Simulation summary

[PET-OMat-S+D3(BJ) (machine-learned potential)] monoclinic InScZnLi2Se4S (Cm, monoclinic): polycrystalline transverse sound velocity = 1.778 km/s, θD^el = 206.2 K
[PET-OMAD-S (machine-learned potential)] cubic W5Ta3 (Im-3m, cubic) (remark: without LO-TO splitting): maximum zone-center phonon frequency (no LO-TO splitting) = 206 cm-1
[PET-OMAD-S (machine-learned potential)] tetragonal GaZnCuIr (I-4m2, tetragonal): formation energy from the elements = -0.2 eV atom⁻¹
[DFT-PBEsol] monoclinic In2CdGeSbAs3 (Cm, monoclinic), uniaxial strain ε = -1.5% along [010]: volume per atom = 28 Å3/atom
[DFT-r2SCAN] monoclinic Bi2MgO4 (C2/m, monoclinic): volume per atom = 15 Å3/atom
[BEEF-vdW] monoclinic SO3 (sulphur trioxide) (P21/c, monoclinic): volume per atom = 14 Å3/atom [measured: volume = 13.78 Å³/atom (diffraction)]
[DFT-r2SCAN] cubic Al4NbY (F-43m, cubic) (remark: without LO-TO splitting): maximum zone-center phonon frequency (no LO-TO splitting) = 474 cm-1
[DFT-HSE06] trigonal CdBaO2 (P3121, trigonal): conduction-band effective mass = 0.41 m_e